| formula | space group | case | experimental value | method | cell volume per atom [A^3/atom] |
|---|---|---|---|---|---|
| trigonal Se | P3221 | at 2 GPa | Se (P3121) at ambient pressure: volume = 26.10 Å³/atom (diffraction) | PBE+D3 | 24 |